Simulation summary

Within MACE-MPA-0 (machine-learned potential), tetragonal Ba2HfO4 (barium hafnium oxide) [I4/mmm] (-0.5% (110) biaxial strain) is found to have a volume of 17.1 Å³ per atom.
cubic V6PtAl intermetallic [Pm-3] was studied in r2SCAN, where its volume equals 13.7 Å³ per atom.
orthorhombic C5H5Br2N [Pca21] (at a pressure of 3 GPa) was studied in PET-MAD-S 1.6+D3(BJ) (machine-learned potential) (remark: doubtful: it relaxed to a cell whose proportions differ from the given one's by over 8%), where its volume equals 11.2 Å³ per atom. When C5H5Br2N (Pca21) at ambient pressure is measured, the volume is 13.59 Å³/atom (293 K, diffraction).
tetragonal Ca2HfTiO6 (calcium hafnium titanium oxide) [I4/m] ([100] axis strained uniaxially by +2.4%) was studied in PBEsol+U, where its volume equals 12.2 Å³ per atom.
AgPd2Zn [P4/mmm] (started as P4/mmm) was studied in r2SCAN+SOC, where its volume equals 15.0 Å³ per atom.
Within PBEsol, monoclinic Ta8Nb3 intermetallic [C2/m] is found to have a volume of 17.6 Å³ per atom.
Co4Ga [I4/m] (spins alternating (001) planes) was studied in PBEsol, where its volume equals 10.5 Å³ per atom.
In3Sc2N5 [C2/m] (+3% uniaxial strain along [001]) was studied in r2SCAN, where its volume equals 12.4 Å³ per atom.
Within LDA, Mg3Sn5 [Pmmm] is found to have a volume of 23.7 Å³ per atom.
Within HSE06+D3(BJ), triclinic C18H14O2S2 [P-1] (at a pressure of 4 GPa) is found to have a volume of 8.6 Å³ per atom. Measurements on C18H14O2S2 (P-1) at ambient pressure find a volume of 10.94 Å³/atom (293 K, diffraction).
tetragonal CuTa3Nb2Ru6 intermetallic [P4mm] was studied in HISS, where its volume equals 15.2 Å³ per atom.
PdS2O5 [C2/c] (-1.2% biaxial strain in the (010) plane) was studied in rev-vdW-DF2, where its volume equals 14.4 Å³ per atom.